| crystal | symmetry | functional | result | lab value |
|---|---|---|---|---|
| rhombohedral SrBaO₂ | R3̄m | r2SCAN | calculated lowest direct bandgap 2.94 eV | - |
| rhombohedral LaTlS₂ | R3̄m | r2SCANh | calculated lowest direct bandgap 3.43 eV; calculated band gap with SOC 2.77 eV; calculated density 5.75 g/cm³; E_hull (compound itself excluded from the hull) -2 meV/atom | - |
| tetragonal BaLi₂GeSe₄ | I4̄2m | HSE06 | calculated lowest direct bandgap 2.27 eV | band gap = 2.4 eV (tetragonal) |
| monoclinic V₂Cu₅O₁₀ | P2₁/c | r2SCAN+U+rVV10 | calculated lowest direct bandgap 1.46 eV | - |
| ZrNiPb | F-43m | HSE06 | calculated lowest direct bandgap 1.24 eV | - |
| orthorhombic Ge₂SeS | Pmc2₁ | HSE06 | calculated lowest direct bandgap 1.70 eV; calculated band gap with SOC 1.37 eV | Ge2SeS (alloy, Pnma): smallest direct gap = 1.38 eV (polarised absorption and photoreflectance), band gap = 1.38 eV (polarised absorption and photoreflectance) |
| trigonal CaBPO₅ | P3₁21 | HSE06 | calculated lowest direct bandgap 7.38 eV | - |
| monoclinic CoLaO₃ | C2/c | HSE06 | calculated lowest direct bandgap 2.61 eV; calculated density 7.21 g/cm³; E_hull (compound itself excluded from the hull) 2 meV/atom | CoLaO3 (R-3c): density = 7280 kg/m³ (298 K, theoretical density from lattice constants); CoLaO3 (rhombohedral distorted perovskite, R-3c): band gap = 0.6 eV |
| orthorhombic FeCuPb₂Ca₂O₆ | Pnc2 | r2SCAN+U | calculated lowest direct bandgap 2.04 eV | - |
| monoclinic RuScSr₂O₆ | C2/m | HSE06 | calculated lowest direct bandgap 2.28 eV; calculated density 5.52 g/cm³; E_hull (compound itself excluded from the hull) -54 meV/atom | - |
| AlS | R3m | HSE06 | calculated lowest direct bandgap 3.34 eV | - |
| monoclinic Pb₃Na₂S₄ | C2/m | HSE06 | calculated lowest direct bandgap 2.13 eV; calculated band gap with SOC 1.77 eV | - |